Ta2Co [I4/mcm]
functional: r2SCAN
cell volume per atom: 15 Å³ per atom
measured: volume = 15.49 Å³/atom (diffraction)